## Cd2GeSiP4 [No. 82]
DFT-PBEsol results
volume: 21.5 Å³/atom

## RaMgPH [P3m1], -1% biaxial strain in the (0001) plane
hybrid DFT (HSE06) results
volume: 22.3 Å³/atom

## Al3RuWTi [No. 38]
DFT-PBEsol results
volume: 14.6 Å³/atom

## Mn2FeSn [F-43m]
TM results
volume: 13.8 Å³/atom

## SnTa2 [No. 194]
PET-OMat-S (machine-learned potential) results
volume: 19.2 Å³/atom

## La2S2HF [No. 187]
DFT-PBEsol results
volume: 18.2 Å³/atom

## SrCaCu2As2 [P-3m1]
DFT-PBEsol results
volume: 20.4 Å³/atom

## Zn2CuY3 [No. 164]
PET-OMAD-S (machine-learned potential) results
volume: 21.3 Å³/atom

## Zr2S [P-3m1]
AM05 results
volume: 19.7 Å³/atom

## La3CoSb [Pm-3m]
hybrid DFT (HSE06) results
volume: 29.2 Å³/atom

## Sn2ZrSe4Te2 [No. 156]
r²SCAN+D3(BJ) results
volume: 27.9 Å³/atom

## ScY3P4 [No. 221]
vdW-DF3-opt1 results
volume: 21.3 Å³/atom

## Zn4MgSSe4 [No. 160]
DFT (r2SCAN) results
volume: 22.7 Å³/atom

## MgZn4Te4S [I-4]
PET-MAD-S 1.6 (machine-learned potential) results
volume: 27.3 Å³/atom

## MgZnS2 [Pmc21]
r²SCAN+D3(BJ)-ATM results
volume: 20.9 Å³/atom

## CdO [No. 156]
hybrid DFT (HSE06) results
volume: 16.3 Å³/atom
measured: CdO (Fm-3m): volume 12.95 Å³/atom (diffraction)